DFT results

At the revPBE level, ordered CsBr$_{0.25}$Cl$_{0.75}$ (space group Im$\bar{3}$m) shows a hole effective mass (harmonic mean over directions) of 1.237 m_e.

At the r2SCAN meta-GGA level, In$_{3}$Ga$_{2}$P$_{3}$As$_{2}$ (space group Imm2) shows a hole effective mass (harmonic mean over directions) of 0.163 m_e.

At the vdW-DF2 level, a two-dimensional structure of 2H-WTe$_{2}$ (space group P6$_{3}$/mmc) (2-layer-thick film) (remark: doubtful) shows a hole effective mass (harmonic mean over directions) of 0.445 m_e.

At the optB86b-vdW level, BaPbSn$_{2}$O$_{6}$ (space group I$\bar{4}$2m) shows a hole effective mass (harmonic mean over directions) of 1.721 m_e.

At the GGA-PBE level, Li$_{10}$PNCl$_{4}$ (space group Pm) (remark: doubtful) shows a hole effective mass (harmonic mean over directions) of 0.812 m_e.

According to r2SCAN+D3(BJ), a two-dimensional structure of Sb$_{4}$SSe$_{3}$Te$_{2}$ (space group Cm) (1-layer slab) has a hole effective mass (harmonic mean over directions) of 0.513 m_e.

According to revPBE, ZrGeSi$_{4}$N$_{8}$ (space group F$\bar{4}$3m) has a hole effective mass (harmonic mean over directions) of 1.422 m_e.

At the r2SCAN+D3(BJ) level, BiSbS2I2 (space group Pmn21) shows a hole effective mass (harmonic mean over directions) of 0.646 m_e.

At the r2SCAN meta-GGA level, scheelite-type PbWO$_{4}$ (space group I4$_{1}$/a) shows a hole effective mass (harmonic mean over directions) of 1.423 m_e.

According to GGA-PBEsol, InGaSc$_{2}$O$_{6}$ (space group R3) (remark: doubtful) has a hole effective mass (harmonic mean over directions) of 1.436 m_e.

According to r2SCAN meta-GGA, Na3BSe2S (space group Cc) (remark: doubtful) has a hole effective mass (harmonic mean over directions) of 1.851 m_e.

At the DFT-LDA level, In$_{2}$AlPAs$_{2}$ (space group Cm) (remark: doubtful: the gap is so narrow that the bands may be inverted) shows a hole effective mass (harmonic mean over directions) of 0.057 m_e.

According to rev-vdW-DF2, a two-dimensional structure of Sc$_{2}$Ge$_{2}$S$_{5}$ (space group P$\bar{3}$m1) (1-layer slab) has a hole effective mass (harmonic mean over directions) of 1.198 m_e.

At the PBE+D3(BJ) level, a free-standing 2D crystal of rhombohedral HfZrTiS6 (space group R3) (1 layer) shows a hole effective mass (harmonic mean over directions) of 0.218 m_e.

According to PBE+D3(BJ), BiAsS2I2 (space group Pmc21) has a hole effective mass (harmonic mean over directions) of 0.647 m_e.

In the lab, GaSe (P-6m2) shows a hole mass of 1.1 m_e (epsilon (AB stacking), in the basal plane, 85 K, ARPES). At the PBE+D3(BJ) level, GaSe (space group P$\bar{6}$m2) shows a hole effective mass (harmonic mean over directions) of 0.205 m_e.